Simulation summary

rhombohedral potassium niobate was studied in GW (G0W0@PBE), where its theoretical bandgap energy equals 3.67 eV. Ag3InGa2O6 (C2/m) was studied in r²SCAN, where its average electron effective mass equals 0.33 m₀. Within HSE06, Z-phase TaCrN (P4/nmm, #129) ((100) plane strained biaxially by -0.5%) is found to have a volume per atom of 10.8 Å^3/atom. Within PBEsol, VH4O2BrCl (Cm) (remark: not the ground state; doubtful) is found to have an average electron effective mass of 1.23 m₀. Ag2 Ba1 F8 Ti1 (P2/m, #10) (under 8 GPa) was studied in HSE06, where its theoretical bandgap energy equals 3.39 eV. F6 Ni1 Zr1 (R-3, #148) was studied in PBEsol, where its enthalpy of formation equals -2.94 eV atom⁻¹. Cu1 Mg2 Zr1 (P4/mmm, #123) was studied in PBEsol, where its direction-averaged ρλ equals 9.724 10⁻¹⁶ Ω m², its ρ0λ within the basal plane equals 8.182 10⁻¹⁶ Ω m², its (ρλ)_c equals 15.61 10⁻¹⁶ Ω m², its polycrystalline Poisson's ratio ν (Hill average) equals 0.299, its longitudinal sound speed in the polycrystalline material equals 5.031 km s⁻¹ and its vt (polycrystal) equals 2.696 km s⁻¹. Within PET-OMAD-S (machine-learned potential), BeHg3S4 (I-42m) (+0.5% biaxial strain in the (001) plane) is found to have a strain energy per atom of 0.218 meV/atom and an average in-plane stress (tensile positive) of 0.320 GPa. Within PBEsol, Au1 Ni1 Pt8 (P4/m, #83) is found to have a DOS near EF (about ±0.4 eV) of 1.399 states/eV per atom, a spin polarisation near the Fermi level of -13.51 %, a Hill shear modulus of 65.78 GPa, a Young's modulus (Voigt–Reuss–Hill average) of 182.2 GPa, a maximum phonon frequency at Γ (simulation cell) of 194.7 1/cm and a maximum atom-resolved spin moment of 0.688 μB. TaN (Cmcm) was studied in HSE06, where its DOS near EF (about ±0.4 eV) equals 0.194 states/eV per atom. Cd1 Hg4 S5 (I-4m2, #119) was studied in LDA, where its enthalpy of formation equals -0.35 eV atom⁻¹. Within rVV10, Br2 Er1 H1 (P6_3/mmc, #194) (remark: doubtful) is found to have a DOS near EF (about ±0.2 eV) of 1.446 states/eV per atom. Al3 As5 Ga1 In1 (Imm2, #44) (constrained to the InGaAl3P5 lattice) was studied in PBEsol (remark: doubtful), where its average ε∞ equals 10.24 and its long-wavelength index of refraction (isotropic average) equals 3.200. Within HSE06+D3(BJ), BiScSb2S6 (R3m) is found to have a theoretical direct band gap of 1.122 eV and a directionally averaged hole effective mass (harmonic mean) of 0.672 m₀. Within MACE-MPA-0 (machine-learned potential), Al4 Ba2 Ga3 In1 Sr2 (I4mm, #107) is found to have a frequency of the lowest Γ-point optical mode (negative values denote imaginary frequencies) of 58.14 1/cm. Within HSE06, Al1 Ga1 N2 (P4/mmm, #123) (under 3 GPa) is found to have a frequency of the lowest Γ-point optical mode (negative values denote imaginary frequencies) of 239.0 1/cm. Within r²SCAN, Mg2 Pb5 Se2 Te5 (R3m, #160) is found to have an enthalpy of formation of -0.57 eV atom⁻¹. Cd1 Ir4 Si2 Sr4 Tl1 (I4mm, #107) was studied in HSE06, where its theoretical bandgap energy equals 0.00 eV. Within r²SCAN, LuGaSe2 (R-3m) is found to have a volume per atom of 25.6 Å^3/atom. Within PBEsol, magnesium cyanamide (P6_3/mmc, #194) is found to have a volume per atom of 10.9 Å^3/atom. Within r²SCAN, Sc6Ga2N (Fm-3m) (-0.5% biaxial strain in the (001) plane) is found to have a DOS near EF (about ±0.2 eV) of 0.912 states/eV per atom, a strain energy per atom of 0.384 meV/atom and an average in-plane stress (tensile positive) of -0.718 GPa. Within r²SCAN, CdHg3TeSe3 (Cm) is found to have a ρ of 7.266 g/cc, an average nearest-neighbor distance of 2.686 Å, an a of 8.872 Å, a unit cell dimension b of 8.868 Å, a c of 7.672 Å and a β (conventional cell) of 125.2 deg. Experimentally, Rb3AuO (Pm-3m) has a volume of 33.29 Å³/atom (diffraction). Within PBEsol, antiperovskite rubidium auride oxide is found to have a volume per atom of 32.9 Å^3/atom. CsRb2Au3P2 (R-3m) was studied in r²SCAN, where its volume per atom equals 30.1 Å^3/atom. Within PET-OMAD-S (machine-learned potential), A15 Mo3Pt (Pm-3n) is found to have a bulk modulus B of 269 GPa. Within PBEsol, Co2 Ta3 Ti1 (Fmm2, #42) is found to have a DOS near EF (about ±0.4 eV) of 1.028 states/eV per atom. Ir3Cu (P4/mmm) was studied in PBEsol, where its resistivity ρ at 300 K equals 5.8 μΩ cm. Al6 As1 N4 P1 (P3m1, #156) was studied in r²SCAN (remark: doubtful: the result may have an error that comes from the set-up or the analysis), where its avg. 1NN shell distance (Al site) equals 2.031 Å. Ba1 K1 P1 (F-43m, #216) was studied in PBEsol, where its Hill shear modulus equals 12.41 GPa, its Young's modulus (Voigt–Reuss–Hill average) equals 32.23 GPa, its elastic constant C11 equals 50.47 GPa, its elastic constant C12 equals 14.83 GPa and its elastic constant C44 equals 9.70 GPa. Within optB88-vdW, molybdenum mononitride (P6_3/mmc, #194) ((10-10) plane strained biaxially by +2.4%) is found to have a DOS near EF (about ±0.2 eV) of 0.410 states/eV per atom. Ir1 Pt4 Ru1 Sc6 (C2/m, #12) was studied in PET-OMAD-S (machine-learned potential), where its Hill shear modulus equals 26.80 GPa, its Young's modulus (Voigt–Reuss–Hill average) equals 75.69 GPa, its maximum phonon frequency at Γ (simulation cell) equals 300.3 1/cm, its E_mix (ref. Sc3RuPt2 and Sc3IrPt2, both P-3m1) equals -0.580 meV/atom, its polycrystalline Poisson's ratio ν (Hill average) equals 0.412 and its longitudinal sound speed in the polycrystalline material equals 4.030 km s⁻¹. Within PBEsol, Co2 La1 Lu1 Si2 (Imma, #74) (under uniaxial strain of -1.2% in the [100] direction) (remark: doubtful: two programs disagree under PBEsol) is found to have a uniaxial stress (+ tensile, − compressive) of -1.549 GPa.